Calculated properties

* beta′-AuZn: DFT-PBEsol density of states within about 0.2 eV of the Fermi level 0.233 states/eV per atom, mean Fermi velocity 15.22 10⁵ m/s, shear modulus (Hill average) 23.64 GPa, Young's modulus (Hill average) 67.20 GPa, elastic constant C11 148.8 GPa, elastic constant C12 139.1 GPa [experiment: C11 147.4 GPa (single crystal, experiment), C12 133.9 GPa (single crystal, experiment)]
* La-Ag-In compound LaAg₂In [Fm3̄m, no. 225], +2.25% (110) biaxial strain: RPBE density of states within about 0.2 eV of the Fermi level 0.421 states/eV per atom, mean Fermi velocity 5.792 10⁵ m/s
* ScNbCS [R3m, no. 160], -1.6% uniaxial deformation along [0001]: DFT-r2SCAN lattice constant a 3.360 Å, lattice constant c 17.51 Å, density 5.295 g/cm³, mean distance to the nearest neighbour 2.331 Å, shortest distance from S to its first shell of neighbours 2.587 Å, longest distance from S to its first shell of neighbours 2.661 Å
* SnGe2Si5 [P3m1], -1.6% biaxial strain in the (0001) plane: DFT-r2SCAN strain normal to the (0001) plane 0.670 %
* CuSnO₂ (copper tin oxide) [P4/nmm, no. 129]: DFT-PBE volume 17.1 Å³ per atom
* ordered Sb₂S₁.₅Te₁.₅ [Immm, no. 71]: MACE-MPA-0 (machine-learned potential) (remark: doubtful: it relaxed to a cell whose proportions differ from the given one's by over 8%) volume 28.1 Å³ per atom
* PbWO₅ (lead tungsten oxide) [Pm, no. 6]: DFT-r2SCAN density 8.073 g/cm³, mean distance to the nearest neighbour 1.920 Å, lattice constant a 6.591 Å, lattice constant b 3.763 Å, lattice constant c 7.813 Å, β of the conventional cell 90.85 °
* willemite-II Si₃N₄, +1.5% uniaxial deformation along [111]: DFT-PBEsol calculated band gap 3.87 eV [experiment: unstrained Si3N4 (amorphous): band gap 5.0 eV (stoichiometric)]
* Sr₂RuNbO₆ (strontium ruthenium niobium oxide) [I4/m, no. 87], +0.8% (001) biaxial strain: DFT-PBE density of states within about 0.2 eV of the Fermi level 0.320 states/eV per atom, spin polarisation near the Fermi level -81.21 %, largest spin moment on one atom 0.792 μB
* Mg-Ir-Ga compound MgIr₆Ga₆ [P6/mmm, no. 191]: SCAN density of states within about 0.4 eV of the Fermi level 0.621 states/eV per atom
* CaFeOS [Cmc2₁, no. 36]: DFT-HSE06 largest spin moment on one atom 3.444 μB
* ordered Hg₀.₅Zn₀.₅Se [P3m1, no. 156]: Stillinger-Weber (force field) lowest optical phonon at the zone centre (negative if imaginary) 56.39 cm⁻¹
* ordered WSe₁.₅Te₀.₅, sheet: DFT-PBEsol (remark: doubtful) electron affinity 3.44 eV
* Sb2S3 [R-3m]: PBE+D3(BJ)+SOC (remark: doubtful: the gap is so narrow that the bands may be crossed or inverted) calculated smallest direct gap 0.102 eV [experiment: Sb2S3 (Pnma): smallest direct gap 1.72 eV (single crystal, direct, optical absorption)]
* ordered Cd₀.₅Zn₀.₅SnO₂ [Imm2, no. 44]: r2SCAN+D3(BJ) lattice constant a 5.439 Å, lattice constant b 5.602 Å, lattice constant c 8.632 Å, density 6.051 g/cm³, mean distance to the nearest neighbour 2.088 Å, shortest distance from Zn to its first shell of neighbours 2.019 Å
* Pb₃ZrTi₂O₉ (lead zirconium titanium oxide) [P4mm, no. 99], +2.4% uniaxial deformation along [001]: DFT-PBE lattice constant a 3.897 Å, lattice constant c 14.47 Å, density 7.195 g/cm³, mean distance to the nearest neighbour 2.032 Å, shortest distance from Pb to its first shell of neighbours 2.490 Å, longest distance from Pb to its first shell of neighbours 2.508 Å